Relaxed structures from a DFT study of Ni on Al's site in AlAs (F-43m); neutral

They can include metastable forms, forms that only their symmetry keeps from distorting, and reference structures, such as a clean host or a free molecule. Many lattices were held, and may come from another functional.

A supercell with the defect (31 Al, 32 As and 1 Ni atoms, net moment 3 μB), relaxed in r2SCAN:
64
Lattice="0 11.3537 0 -11.3537 0 0 0 0 11.3537" pbc="T T T"
Al -5.676 0 0
Ni 0 0.001 0
Al -2.822 2.822 0.001
Al -5.676 5.678 0
Al 0 5.677 0
Al -8.531 8.532 0.001
As -9.981 1.373 1.374
As -4.258 1.418 1.419
As -7.103 4.251 1.418
As -1.419 4.256 1.419
As -9.936 7.096 1.419
As -4.251 7.102 1.418
As -7.097 9.934 1.419
As -1.373 9.98 1.373
Al -2.822 0.002 2.822
Al -5.677 2.837 2.836
Al -0.001 2.822 2.822
Al -8.516 5.676 2.837
Al -2.837 5.678 2.837
Al -11.352 8.532 2.822
Al -5.676 8.517 2.837
Al -8.531 11.352 2.822
As -7.103 1.417 4.251
As -1.419 1.418 4.258
As -9.937 4.251 4.252
As -4.258 4.257 4.258
As -7.097 7.096 4.258
As -1.418 7.102 4.251
As -9.936 9.934 4.258
As -4.252 9.936 4.251
Al -5.676 0.001 5.676
Al 0 0 5.676
Al -8.516 2.837 5.676
Al -2.836 2.837 5.677
Al -5.676 5.677 5.676
Al 0 5.678 5.676
Al -8.516 8.517 5.677
Al -2.837 8.517 5.676
As -9.936 1.418 7.097
As -4.251 1.417 7.103
As -7.097 4.257 7.097
As -1.418 4.251 7.103
As -9.937 7.102 7.103
As -4.258 7.096 7.097
As -7.103 9.936 7.103
As -1.419 9.934 7.097
Al -8.531 0.002 8.531
Al -11.352 2.822 8.531
Al -5.676 2.837 8.516
Al -8.516 5.678 8.516
Al -2.837 5.676 8.516
Al -5.677 8.517 8.516
Al -0.001 8.532 8.531
Al -2.822 11.352 8.531
As -7.097 1.418 9.936
As -9.936 4.256 9.936
As -4.252 4.251 9.937
As -7.103 7.102 9.937
As -1.419 7.096 9.936
As -4.258 9.934 9.936
As -1.374 1.373 9.981
As -9.981 9.98 9.981
Al -8.531 2.822 11.352
Al -2.822 8.532 11.352

A supercell with the defect (107 Al, 108 As and 1 Ni atoms, net moment 3 μB), relaxed in r2SCAN:
216
Lattice="0 17.0306 0 -17.0306 0 0 0 0 17.0306" pbc="T T T"
Al -11.355 0 0
Al -5.675 0 0
Al -14.211 2.82 0.001
Al -8.515 2.838 0
Al -2.821 2.82 0.002
Al -11.359 5.671 -0.001
Al -5.671 5.672 0.002
Al 0 5.675 0
Al -14.193 8.515 0
Al -8.515 8.516 0.001
Al -2.837 8.515 0
Al -11.359 11.359 0.002
Al -5.67 11.36 -0.001
Al 0 11.355 0
Al -14.21 14.209 0.002
Al -8.515 14.193 0
Al -2.818 14.213 0
As -15.659 1.372 1.375
As -9.935 1.419 1.419
As -4.257 1.418 1.419
As -12.783 4.248 1.417
As -7.096 4.256 1.419
As -1.419 4.256 1.419
As -15.612 7.095 1.419
As -9.937 7.093 1.418
As -4.257 7.096 1.419
As -12.774 9.935 1.419
As -7.093 9.938 1.418
As -1.419 9.935 1.419
As -15.613 12.774 1.419
As -9.935 12.774 1.419
As -4.246 12.784 1.416
As -12.774 15.612 1.419
As -7.096 15.612 1.419
As -1.366 15.665 1.366
Al -8.515 0 2.837
Al -2.818 0 2.818
Al -11.357 2.837 2.836
Al -5.675 2.837 2.838
Al -0.002 2.82 2.821
Al -14.194 5.673 2.836
Al -8.516 5.676 2.838
Al -2.838 5.676 2.838
Al -11.354 8.515 2.838
Al -5.676 8.516 2.838
Al 0 8.515 2.837
Al -14.193 11.355 2.838
Al -8.514 11.355 2.838
Al -2.836 11.359 2.836
Al -11.355 14.193 2.838
Al -5.672 14.195 2.836
Al 0 14.213 2.818
Al -14.21 17.028 2.821
As -12.783 1.417 4.248
As -15.613 4.248 4.248
As -1.416 12.784 4.246
As -4.246 15.615 4.246
As -7.096 1.419 4.257
As -1.419 1.418 4.257
As -9.936 4.256 4.256
As -4.257 4.257 4.257
As -12.775 7.094 4.256
As -7.096 7.096 4.257
As -1.419 7.096 4.257
As -15.612 9.935 4.257
As -9.934 9.935 4.257
As -4.256 9.937 4.256
As -12.774 12.773 4.257
As -7.094 12.775 4.256
As -15.613 15.612 4.257
As -9.935 15.611 4.257
Al -5.67 0.001 5.67
Al 0 0 5.675
Al -14.194 2.836 5.674
Al -8.515 2.837 5.676
Al -2.838 2.837 5.675
Al -11.355 5.676 5.676
Al -5.676 5.677 5.676
Al -0.002 5.672 5.671
Al -14.193 8.515 5.676
Al -8.515 8.515 5.676
Al -2.838 8.516 5.676
Al -11.354 11.354 5.676
Al -5.676 11.355 5.676
Al 0.001 11.36 5.67
Al -14.193 14.193 5.675
Al -8.514 14.193 5.676
Al -2.836 14.195 5.672
Al -11.359 17.029 5.671
As -15.612 1.418 7.096
As -9.937 1.418 7.094
As -4.257 1.419 7.096
As -12.775 4.256 7.095
As -7.096 4.257 7.096
As -1.419 4.256 7.096
As -15.612 7.093 7.094
As -9.935 7.096 7.096
As -4.257 7.096 7.096
As -12.774 9.934 7.096
As -7.096 9.935 7.096
As -1.418 9.938 7.093
As -15.612 12.774 7.096
As -9.934 12.774 7.096
As -4.256 12.775 7.094
As -12.774 15.611 7.096
As -7.093 15.613 7.093
As -1.419 15.612 7.096
Al -14.193 0 8.516
Al -8.515 -0.001 8.515
Al -2.837 0 8.515
Al -11.355 2.837 8.515
Al -5.676 2.837 8.515
Al 0 2.838 8.516
Al -14.193 5.676 8.515
Al -8.515 5.676 8.515
Al -2.838 5.676 8.516
Al -11.354 8.515 8.515
Al -5.676 8.515 8.515
Al -0.001 8.516 8.515
Al -14.193 11.355 8.515
Al -8.515 11.354 8.515
Al -2.838 11.355 8.514
Al -11.354 14.193 8.516
Al -5.676 14.193 8.514
Al 0 14.193 8.515
As -12.774 1.419 9.936
As -7.094 1.418 9.937
As -1.419 1.419 9.935
As -15.612 4.256 9.936
As -9.935 4.257 9.935
As -4.256 4.256 9.936
As -12.774 7.096 9.935
As -7.096 7.096 9.935
As -1.418 7.093 9.937
As -15.612 9.937 9.937
As -9.935 9.935 9.935
As -4.257 9.935 9.934
As -12.775 12.774 9.936
As -7.096 12.774 9.934
As -1.419 12.774 9.935
As -15.612 15.612 9.935
As -9.937 15.613 9.937
As -4.257 15.611 9.935
Al -11.359 0.001 11.359
Al 0 0 11.355
Al -14.194 2.837 11.356
Al -8.515 2.837 11.355
Al -2.836 2.837 11.357
Al -11.354 5.676 11.354
Al -5.676 5.676 11.355
Al 0.001 5.671 11.359
Al -14.193 8.515 11.355
Al -8.515 8.515 11.354
Al -2.838 8.515 11.354
Al -11.355 11.354 11.355
Al -5.676 11.354 11.354
Al -0.002 11.359 11.359
Al -14.194 14.195 11.357
Al -8.516 14.193 11.354
Al -2.838 14.193 11.355
Al -5.671 17.029 11.359
As -15.613 1.418 12.775
As -9.936 1.419 12.774
As -4.248 1.417 12.783
As -1.417 4.248 12.783
As -12.774 4.257 12.774
As -7.095 4.256 12.775
As -15.612 7.095 12.774
As -9.935 7.096 12.774
As -4.256 7.094 12.775
As -12.775 9.936 12.775
As -7.096 9.934 12.774
As -1.419 9.935 12.774
As -15.613 12.782 12.783
As -9.936 12.774 12.775
As -4.257 12.773 12.774
As -12.783 15.614 12.783
As -7.096 15.611 12.774
As -1.419 15.612 12.774
Al -14.211 -0.001 14.211
Al -8.516 0 14.193
Al -11.356 2.837 14.193
Al -5.674 2.836 14.194
Al -0.001 2.82 14.211
Al -14.194 5.675 14.193
Al -8.515 5.676 14.193
Al -2.836 5.673 14.194
Al -11.355 8.515 14.193
Al -5.676 8.515 14.193
Al 0 8.515 14.193
Al -14.194 11.357 14.194
Al -8.515 11.355 14.193
Al -2.838 11.355 14.193
Al -11.357 14.195 14.194
Al -5.675 14.193 14.193
Al -0.002 14.209 14.21
Al -2.821 17.028 14.21
As -12.775 1.418 15.613
As -7.096 1.418 15.612
As -4.248 4.248 15.613
As -15.613 4.255 15.613
As -9.936 4.256 15.612
As -12.774 7.095 15.612
As -7.094 7.093 15.612
As -1.419 7.095 15.612
As -15.612 9.934 15.612
As -9.937 9.937 15.612
As -4.257 9.935 15.612
As -12.783 12.782 15.613
As -7.096 12.774 15.612
As -1.419 12.774 15.613
As -9.935 15.612 15.612
As -4.257 15.612 15.613
As -1.375 1.372 15.659
As -15.659 15.656 15.659
Ni -17.025 0.005 17.025

A supercell with the defect (31 Al, 32 As and 1 Ni atoms, net moment 3 μB), relaxed in HSE06 with r2SCAN's correction to the forces for the k-mesh:
64
Lattice="0 11.3524 0 -11.3524 0 0 0 0 11.3524" pbc="T T T"
Al -5.675 0.001 -0.001
Al -2.825 2.823 0.008
Al -5.676 5.677 -0.001
Al 0.001 5.677 -0.001
Al -8.529 8.527 0.008
Al -2.821 8.531 0.013
As -9.963 1.389 1.38
As -4.256 1.413 1.423
As -7.1 4.253 1.419
As -1.42 4.257 1.42
As -9.94 7.096 1.423
As -4.255 7.098 1.42
As -7.095 9.932 1.42
As -1.375 9.977 1.375
Al -5.676 2.835 2.835
Al -0.008 2.823 2.825
Al -8.517 5.676 2.836
Al -2.839 5.676 2.839
Al -5.676 8.513 2.839
Al -0.013 8.531 2.821
Al -8.529 11.344 2.825
Al -2.821 11.339 2.821
As -7.103 1.416 4.25
As -9.937 4.25 4.25
As -1.423 1.413 4.256
As -4.259 4.254 4.259
As -7.099 7.093 4.259
As -1.42 7.098 4.255
As -9.939 9.929 4.256
As -4.255 9.932 4.255
Al -5.676 0.001 5.676
Al 0.001 0.001 5.675
Al -8.514 2.839 5.672
Al -2.835 2.835 5.676
Al -5.676 5.676 5.676
Al 0.001 5.677 5.676
Al -8.517 8.517 5.676
Al -2.839 8.513 5.676
As -9.933 1.42 7.092
As -4.25 1.416 7.103
As -7.096 4.256 7.096
As -1.419 4.253 7.1
As -9.937 7.103 7.103
As -4.259 7.093 7.099
As -7.1 9.933 7.1
As -1.42 9.933 7.095
Al -8.522 0.006 8.522
Al -11.346 2.831 8.521
Al -5.672 2.839 8.514
Al -8.514 5.68 8.514
Al -2.836 5.676 8.517
Al -5.676 8.517 8.517
Al -0.008 8.528 8.529
Al -2.825 11.344 8.529
As -7.092 1.42 9.933
As -4.25 4.25 9.937
As -9.932 4.26 9.932
As -7.103 7.103 9.937
As -1.423 7.096 9.94
As -4.256 9.929 9.939
As -1.38 1.389 9.963
As -9.963 9.973 9.963
Ni -11.345 0.007 11.346
Al -8.521 2.831 11.346

A supercell with the defect (31 Al, 32 As and 1 Ni atoms, net moment 3 μB), relaxed in PBEsol with r2SCAN's correction to the forces for the k-mesh:
64
Lattice="0 11.3638 0 -11.3638 0 0 0 0 11.3638" pbc="T T T"
Al -5.681 0 -0.001
Al -8.547 2.817 0.004
Al -5.682 5.683 0.002
Al 0.001 5.682 -0.001
Ni -0.002 11.363 0.002
As -10.014 1.349 1.356
As -4.26 1.421 1.418
As -7.112 4.252 1.418
As -1.419 4.259 1.419
As -9.943 7.104 1.418
As -4.251 7.112 1.417
As -7.105 9.944 1.419
As -1.354 10.009 1.354
Al -8.543 0.004 2.818
Al -2.818 0.004 2.818
Al -11.359 2.821 2.818
Al -5.682 2.84 2.839
Al -8.524 5.681 2.839
Al -2.837 5.684 2.837
Al -11.359 8.545 2.818
Al -5.68 8.526 2.838
As -7.111 1.419 4.255
As -1.418 1.421 4.26
As -9.946 4.253 4.255
As -4.261 4.262 4.261
As -7.102 7.103 4.261
As -1.417 7.112 4.251
As -9.943 9.946 4.26
As -4.252 9.947 4.252
Al 0.001 0 5.681
Al -8.526 2.838 5.683
Al -2.839 2.84 5.682
Al -5.682 5.682 5.682
Al -0.002 5.683 5.682
Al -8.524 8.525 5.682
Al -2.838 8.526 5.68
Al -5.682 11.362 5.681
As -9.947 1.417 7.108
As -4.255 1.419 7.111
As -7.104 4.26 7.104
As -1.418 4.251 7.112
As -9.945 7.109 7.111
As -4.261 7.103 7.102
As -7.113 9.945 7.112
As -1.419 9.944 7.105
Al -2.818 0.004 8.543
Al -5.683 2.838 8.526
Al -0.004 2.816 8.547
Al -8.526 5.681 8.526
Al -2.839 5.682 8.524
Al -11.36 8.546 8.543
Al -5.682 8.525 8.524
Al -8.547 11.359 8.547
As -7.108 1.417 9.947
As -9.946 4.256 9.946
As -4.255 4.253 9.946
As -7.111 7.109 9.945
As -1.418 7.104 9.943
As -4.26 9.946 9.943
As -1.355 1.349 10.014
As -10.015 10.009 10.015
Al -2.818 2.821 11.359
Al -8.543 8.546 11.36
Al -2.818 8.545 11.359
